{"compound": "C14 Laves phase ScTc2", "system": "(10-10) surface plane, 13.5 Å film", "method": "hybrid DFT (HSE06)", "E_vac − EF [eV]": 3.64}
{"compound": "ScZrSnC", "space_group": "#187", "system": "P substitutional on C (PC), 1 in 8", "method": "rMS-RPBEl", "remark": "doubtful: it includes the strain energy of another functional's geometry", "substitution energy [eV]": -0.43}
{"compound": "Au2CuZn4", "space_group": "#166", "system": "(0001) surface plane, 20.4 Å film", "method": "HSEsol", "electronic density of states near the Fermi level (within about 0.2 eV) [states/eV per atom]": 0.223}
{"compound": "Y6In2O", "space_group": "Fm-3m", "system": "neutral In vacancy, 36-atom cell", "method": "DFT (r2SCAN)", "mean outward NN displacement Δr around the defect [Å]": 0.040, "maximum atomic displacement in the host lattice [Å]": 0.043}
{"compound": "LaTaGe", "space_group": "#129", "system": "(100) surface plane, 6.1 Å film", "method": "DFT (PBEsol)", "calculated E_gap [eV]": 0.00}
{"compound": "Zr8N7", "space_group": "#12", "system": "neutral vacant N site (VN) (site 2 of 4), 30-atom cell", "method": "DFT (r2SCAN)", "electronic density of states near the Fermi level (within about 0.4 eV) [states/eV per atom]": 0.347}
{"compound": "Heusler HfNi2Sn", "experimental value": "a = 6.24 Å (diffraction), density 11.35 g/cm³ (AlCu2Mn type, powder, X-ray density)", "method": "DFT (r2SCAN)", "cell length a [Å]": 6.228, "D_calc [g/cm³]": 11.40, "mean nearest-neighbour distance [Å]": 2.697, "mean separation ⟨d⟩ between nickel and its 8 closest neighbors [Å]": 2.697}
{"compound": "Ti4PdS8", "space_group": "#216", "system": "neutral vacant Pd site (VPd), 52-atom cell, from the pure elements", "method": "optB86b-vdW", "remark": "doubtful: it includes the strain energy of another functional's geometry", "formation energy E_f [eV]": 0.07}
{"compound": "Ti3Sn", "space_group": "#139", "system": "vanadium substitutional on Ti (site 1 of 2), 1 in 27", "method": "DFT (r2SCAN)", "remark": "doubtful: the cells may be in different spin or electronic states, so their differences needn't come from the stated change", "cell length a [Å]": 4.060, "lattice constant c [Å]": 8.751, "average of the 12 shortest interatomic distances from the doping site [Å]": 2.928, "per-atom volume change ΔV/V0 [%]": 0.490}
{"compound": "AgSbS2", "space_group": "#62", "experimental value": "AgSbS2 (phase not stated): band gap 1.73 eV", "method": "hybrid DFT (HSE06)", "calculated E_gap [eV]": 1.96}
{"compound": "ordered ScSe0.8S0.2", "space_group": "#87", "system": "(100) surface plane, 8.5 Å film", "method": "hybrid DFT (HSE06)", "electronic density of states near the Fermi level (within about 0.2 eV) [states/eV per atom]": 0.508}
{"compound": "MoP2", "space_group": "#36", "system": "Ta substitutional on Mo (TaMo), 1 in 12", "method": "DFT (PBEsol)", "substitution energy [eV]": -0.05}
{"compound": "Cu3AsS4", "space_group": "#121", "system": "I substitutional on S (IS), 1 in 16", "method": "DFT (r2SCAN)", "cell length a [Å]": 5.287, "lattice constant c [Å]": 10.73, "average of the 4 shortest interatomic distances from the doping site [Å]": 2.715, "per-atom volume change ΔV/V0 [%]": 3.427}
{"compound": "ordered In0.125Ga0.5Al0.375P", "space_group": "#115", "system": "neutral In-on-Al antisite (InAl) (site 2 of 2), 32-atom cell", "method": "DFT (r2SCAN)", "mean outward NN displacement Δr around the defect [Å]": 0.135, "maximum atomic displacement in the host lattice [Å]": 0.138}
{"compound": "Ta2AuAl", "space_group": "#99", "system": "(110) surface plane, 8.0 Å film", "method": "WC", "calculated E_gap [eV]": 0.00}
{"compound": "CrAs2", "space_group": "#36", "system": "(010) surface plane, 22.7 Å film", "method": "MS-B86bl", "E_vac − EF [eV]": 4.79}
{"compound": "Nb3V2C2N3", "space_group": "#156", "system": "Zr substitutional on Nb (Zr_Nb) (site 1 of 3), 1 in 12", "method": "PBEsol+DMFT", "highest long-lived on-site d-electron moment in the paramagnetic (PM) phase [μ_B]": 0.238, "maximum short-time (τ = 0) d-shell moment [μ_B]": 1.737}
{"compound": "V4N2PAs", "space_group": "#187", "system": "Cl substitutional on N (Cl_N), 1 in 8", "method": "DFT (r2SCAN)", "cell length a [Å]": 3.106, "lattice constant c [Å]": 11.27, "average of the 6 shortest interatomic distances from the doping site [Å]": 2.485, "per-atom volume change ΔV/V0 [%]": 4.428}
{"compound": "SrCoZnP", "space_group": "#129", "method": "DFT (PBEsol)", "cell length a [Å]": 3.707, "lattice constant c [Å]": 11.18, "D_calc [g/cm³]": 5.252, "mean nearest-neighbour distance [Å]": 2.517, "minimum nearest-neighbour distance [Å]": 2.201}
{"compound": "Ta4Ni3PtSi4", "space_group": "#215", "method": "DFT (r2SCAN)", "D_calc [g/cm³]": 10.71, "mean nearest-neighbour distance [Å]": 2.451, "cell length a [Å]": 5.721, "mean separation ⟨d⟩ between platinum and its 8 closest neighbors [Å]": 2.569, "mean separation ⟨d⟩ between nickel and its 8 closest neighbors [Å]": 2.449}
{"compound": "TiTa2Ru4Al", "system": "(110) film, about 9 Å thick, with Ga for the outermost Al", "method": "hybrid DFT (HSE06)", "electronic density of states near the Fermi level (within about 0.2 eV) [states/eV per atom]": 0.280}
{"compound": "SnPS3", "system": "2D sheet", "method": "vdW-DF", "electron affinity [eV]": 4.06}
{"compound": "MnAu2Al", "space_group": "#123", "system": "neutral Mn-on-Al antisite (MnAl), 32-atom cell, from the pure elements", "method": "DFT (r2SCAN)", "remark": "not the ground state", "formation energy E_f [eV]": 0.06}
{"compound": "KIrS2", "space_group": "R-3m", "system": "(11-20) surface, 7.4 Å film", "method": "DFT (r2SCAN)", "mean nearest-neighbour distance [Å]": 2.505, "film thickness measured between the outermost atomic centers [Å]": 6.630, "minimum nearest-neighbour distance [Å]": 2.256}